Crystal, Symmetry, experiment, Functional, Remark, Result
In2TeO6, P321, -, DD-r2SCANH with spin-orbit coupling, -, excess of the least direct gap over the band gap by DD-r2SCANH 0.00 eV
nordenskiöldine (CaSn(BO₃)₂), -, -, r2SCANh, without LO-TO splitting, top optical phonon 1257 cm-1
Zr₅GeSb₃, P6₃/mcm, -, "the bands' velocities (r2SCAN, with PBEsol's spin-orbit correction)", -, "plasma energy in r2SCAN, with any correction for spin-orbit coupling 2.67 eV"
Y4Si2O7S3, I41/amd, band gap = 3.6 eV (approximate), HSE06, -, calculated least direct gap 3.53 eV
rhombohedral tetraaluminium tricarbide, R-3m, "band gap = 2.3 eV (single crystal, optical absorption)", DD-r2SCANH, -, calculated band gap 2.46 eV
BaSr₂Y₆O₁₂, P-6, -, "r2SCAN, quasi-harmonic to first order", -, mean linear thermal expansion at 300 K by r2SCAN 9.8 10⁻⁶/K; mean linear thermal expansion from 300 to 1000 K by r2SCAN 10.8 10⁻⁶/K; mean Grüneisen parameter at 300 K by r2SCAN 1.50; thermal pressure coefficient at 300 K by r2SCAN 3.46 MPa/K
Zn3Se2S, Cc, -, HSE06, -, calculated least direct gap 2.59 eV; calculated band gap with spin-orbit coupling 2.49 eV; density 4.85 g/cm³; energy above competing phases 6 meV/atom
ordered Sc₂Te₂.₅Se₀.₅, C2/m, -, r²SCAN, -, free path beyond which half of the heat is carried at 300 K by the Boltzmann equation in r2SCAN 25.0 nm; share of the heat-carrying phonons' scattering that is by four-phonon collisions at 300 K by the Boltzmann equation in r2SCAN 7.0 %
InGaTe₃, Cc, -, an optimally tuned hybrid with spin-orbit coupling, -, calculated band gap 1.40 eV
AgZnGaTe₃, Cm, -, Boltzmann equation in r2SCAN, -, "share of the lattice thermal conductivity that is tunnelling between modes at 300 K by the Boltzmann equation in r2SCAN 2.10 %; ratio of the best direction's lattice thermal conductivity to the worst's at 300 K by the Boltzmann equation in r2SCAN 1.30; lattice thermal conductivity in its worst direction at 300 K by the Boltzmann equation in r2SCAN 2.68 W/(m K); mean width of the phonons, as a share of their frequency, at 300 K by the Boltzmann equation in r2SCAN 2.08 %; mean lattice thermal conductivity in r2SCAN at 300 K 3 W/(m K)"
antiperovskite Y₃TlC, -, -, r²SCAN, -, bulk modulus 83 GPa
NdIr₃B₂, P6/mmm, -, r²SCAN, -, shear modulus 104 GPa; Young's modulus 273 GPa